First-principles data

Formula  Space group  System  Method  Result  measured
Nb₅N₆(10-12) slab  P6₃/mcm, no. 193  -  the study of adsorption in HSE06+D4 (starting from r2SCAN's structures)  adsorption energy of H by HSE06+D4 -0.88 eV; adsorption energy of S by HSE06+D4 -2.16 eV; adsorption energy of H less that of S by HSE06+D4 1.28 eV  -
molybdenum(IV) telluride  Pmn2₁, no. 31  without spin polarization  r2SCAN+D4  energy of formation -0.30 eV/atom  MoTe2 (P21/m): formation enthalpy -84 kJ/mol (powder, 298.15 K, quoted from O'Hare and Hope)
MgZnSi₂As₄  I-4, no. 82  -  r2SCAN meta-GGA  shear modulus 39 GPa; Young's modulus 98 GPa  -
BaCu2Te2  Pnma  -  r2SCAN+rVV10  density 6.81 g/cm³; energy above competing phases 16 meV/atom; cohesive energy 3.97 eV/atom  -